crystal; symmetry; case; functional; result
Li48MoO22N; Pm; -; r2SCAN; V/N 8.1 A^3/atom
Al3Cu2; #164; elements: metals; r2SCAN; energy cost of the most favourable interchange of two atoms of different species 1.30 eV
N3Nb2(011); #71; -; r2SCAN; E_surf 1.01 J/m^2
Ir4Pt4TaW3; #12; -; r2SCAN; heat of formation -0.38 eV atom⁻¹
SrCu2SiSe4; P3121; face: (0 1 2); r²SCAN+rVV10; minimum surface energy among terminations of the (012) plane 0.59 J/m^2
BaO6PaTa; #33; -; r2SCAN; "ε_inf 4.38; min ω_opt(Γ) 48 cm⁻¹; highest phonon frequency at Γ with the non-analytical term correction 836 cm⁻¹"
AlI12LiZr6(11-20); #148; -; r²SCAN+rVV10; "CO adsorption energy with the functional used in this calculation -1.12 eV; adsorbate bond length d(CO) 1.139 Å"
Cs3Y2I9; P63/mmc; -; an estimate of Ce³⁺'s light (PBEsol ΔSCF and a learned potential's force constants); "estimated Stokes shift for trivalent cerium 0.32 eV; estimated PL linewidth of each Ce(III) doublet component at T = 300 K 216 meV"
Mo3Ta2W4; #129; -; PBEsol; heat of formation -0.12 eV atom⁻¹
Zr3In; Pm-3n; (100) surface; the study of adsorption in HSE06 (starting from r²SCAN's structures); H adsorption energy (HSE06) -1.10 eV
CsNbO6Te; #149; -; HSE06; heat of formation -1.85 eV atom⁻¹
Cs3P2Ru4Si2Th; #129; -; HSE06; calculated band gap 0.00 eV
AsHfO5Tl; #33; -; r2SCAN; net spin moment 0.00 Bohr magnetons per atom
Ge2Zr; #180; -; r2SCAN; average formation energy E_f for a vacancy set 2.10 eV
B2GeO6Zn; #148; -; r2SCAN; bulk modulus B0 186 GPa
BaKO6PoSc; #216; -; r2SCAN; "G 88 GPa; Young's modulus (Y) 216 GPa"